Computed values

Task: estimate the HSE06@PBE result for a neutral Se-on-Te antisite in Mo2Se3Te (P3m1) (under -1.5% of biaxial strain in the (0001) plane, 24-atom cell).
Answer: computed widest gap near the Fermi level 1.138 eV and computed gap between filled and empty levels 1.138 eV
Experimentally, Mo2Se3Te (alloy, P63/mmc) has an optical gap of 1.42 eV (1 layer, photoluminescence peak).

Q: What does GGA-PBE give for Ga3PAsSb (P3m1)?
A: The energy of formation is -0.26 eV/atom.

Task: estimate the GGA-PBE result for the (100) surface of rutile VO2 (P42/mnm) (9.2 Å film).
Answer: surface energy 0.45 J/m2

Q: What does LDA give for orthorhombic Cu3Sn (Pmmn, orthorhombic) (remark: doubtful: it includes the strain energy of another functional's geometry)?
A: The energy of formation is 0.02 eV/atom.
Experimentally, it has a formation enthalpy of -0.085 eV/atom (orthorhombic Cu3Ti type).

Task: estimate the PBE+D3(BJ) result for P substituting for S in 2H-SnS2 (P-3m1) (under -1.6% of biaxial strain in the (0001) plane, 5.56% P).
Answer: lattice constant a 3.609 Å, lattice constant c 5.746 Å, mean distance from the doped site to its 3 nearest neighbours 2.573 Å and change in volume per atom -2.433 %

Q: What does r²SCAN give for fcc Ca (Fm-3m, cubic)?
A: The volume is 43.3 Å³/atom.
In experiments on it, the volume is 43.34 Å³/atom (diffraction).

Q: What does LDA give for a neutral Ni interstitial in CoNi3Si8 (Pmmm) (24-atom cell, from the pure elements) (remark: doubtful: it includes the strain energy of another functional's geometry)?
A: The defect formation energy is 0.59 eV.

Task: estimate the GGA-PBE result for the (0001) face of trigonal FeCo2 (P-3m1, trigonal) (slab thickness = 6.2 Å).
Answer: surface energy 2.18 J/m2

Q: What does GFN1-xTB (tight binding) give for a neutral monovacancy (v_Si) in β-tin Si (I4_1/amd, tetragonal) (32-atom cell, chemical potentials of the pure elements)?
A: The defect formation energy is 0.31 eV.
Experiment gives Si (Fd-3m) a vacancy formation energy of 4 eV (single crystal, approximate value, deduced from VH4 complex concentration, quenching of hydrogen-doped samples).

Q: What does PBE0 give for the (0 1 0) face of monoclinic SnSiGe (Cm, monoclinic) (H-passivated thin film, t = 6.3 Å)?
A: The computed smallest direct gap is 2.861 eV.

Q: What does r²SCAN+rVV10 give for the (010) surface of HfTiN (Cmmm) (3.7 Å film)?
A: The density of states within about 0.2 eV of the Fermi level is 0.972 states/eV per atom.

Task: estimate the GGA-PBE result for cubic ordered Sn0.375Ge0.625 (P-43m, cubic).
Answer: volume 28.4 Å³/atom

Task: estimate the r²SCAN result for Hf substituting for Nb (site 5 of 6) in TiNb3C2N2 (P3m1) (5.56% Hf).
Answer: density of states within about 0.4 eV of the Fermi level 0.488 states/eV per atom

Task: estimate the GGA-PBE result for orthorhombic Cd2Zn2PbGeO8 (Pmm2, orthorhombic).
Answer: density 6.901 g/cm³, mean distance to the nearest neighbour 2.030 Å, lattice constant a 3.283 Å, lattice constant b 6.265 Å, lattice constant c 8.932 Å and mean distance from Pb to its 6 nearest neighbours 2.224 Å

Task: estimate the HSE06@PBE result for a neutral Zr interstitial (Zr_i) in tetragonal ordered Hf0.5Zr0.5O2 (I4_1/a, tetragonal) (24 atoms/cell).
Answer: computed widest gap near the Fermi level 3.475 eV and computed gap between filled and empty levels 1.391 eV

Task: estimate the GGA-PBE result for an Al substitutional on Si (Al_Si) in α-SrSi2 (1 out of 16) (remark: doubtful: it includes the strain energy of another functional's geometry).
Answer: substitution energy 0.09 eV

Task: estimate the GGA-PBE result for the (0 1 0) face of monoclinic ordered PtSe0.5Te1.5 (Cm, monoclinic) (slab thickness = 8.0 Å).
Answer: density of states within about 0.2 eV of the Fermi level 0.620 states/eV per atom

Q: What does SCAN give for a Cd substitutional on Na (Cd_Na) in monoclinic NaCrO2 (C2/m, monoclinic) (1 out of 8)?
A: The net spin moment of the cell is 1 μB and the largest spin moment on one atom is 2.944 μB.

Task: estimate the GGA-PBE result for the (0 0 1) face of orthorhombic Mg2Cd (Cmcm, orthorhombic) (slab thickness = 7.6 Å).
Answer: work function 3.85 eV

Task: estimate the GGA-PBE result for the (110) surface of chalcopyrite CuInSe2 (I-42d) (6.2 Å film).
Answer: ionization energy 5.15 eV
Experiment gives CuInSe2 (I-42d) an ionisation energy of 5.65 eV (single crystal, (011) face, photoelectron spectroscopy).

Task: estimate the r²SCAN result for the (11-20) face of rhombohedral Ge3C (R3m, rhombohedral) (slab thickness = 5.4 Å) (remark: doubtful: it includes the strain energy of another functional's geometry).
Answer: surface energy 0.84 J/m2

Task: estimate the HSE06+D3(BJ) result for the (100) surface of Al5PAs4 (Imm2) (4.0 Å film).
Answer: electron affinity 3.50 eV

Q: What does PET-OMAD-S (machine-learned potential) give for rhombohedral ordered Cs2Sn0.5Ge0.5Cl6 (R-3m, rhombohedral)?
A: The energy of formation is -1.54 eV/atom.

Task: estimate the r²SCAN result for the (0 0 1) face of orthorhombic CrSb2 (Pnnm, orthorhombic) (slab thickness = 4.7 Å) (remark: not the ground state).
Answer: work function 4.19 eV

Task: estimate the revPBE result for a neutral H interstitial in NbWS4 (P-6m2) (24-atom cell).
Answer: density of states within about 0.4 eV of the Fermi level 0.269 states/eV per atom

Q: What does LDA give for tetragonal Sc2InN3 (I4/mmm, tetragonal)?
A: The volume is 11.4 Å³/atom.

Q: What does GGA-PBE give for the (010) surface of Ni2AlAs (Pmc21) (17.0 Å film)?
A: The mean distance to the nearest neighbour is 2.358 Å, the distance between the film's outermost nuclei is 16.25 Å and the shortest distance between two atoms is 2.273 Å.

Task: estimate the GGA-PBEsol result for neutral Si on the Ti site (Si_Ti) in orthorhombic TiMoSi2 (Pmn2_1, orthorhombic) (32 atoms/cell).
Answer: density of states within about 0.4 eV of the Fermi level 0.577 states/eV per atom

Q: What does LDA give for a sheet of 3R-MoSSe (R3m) (2 layers) (remark: doubtful)?
A: The electron affinity is 3.87 eV.

Q: What does GGA-PBE give for a 2D slab of AgBiCl4?
A: The electron affinity is 4.51 eV.

Task: estimate the GGA-PBEsol result for a Br substitutional on S (Br_S) (3-fold site) in tetragonal Mo4AlS8 (I-4m2, tetragonal) (1 out of 16) (remark: doubtful: the result may owe much to the strain of another method's geometry).
Answer: spin polarisation near the Fermi level -5.19 %

Q: What does r²SCAN0 give for CsKTl2O2 (P-1)?
A: The computed band gap is 2.98 eV.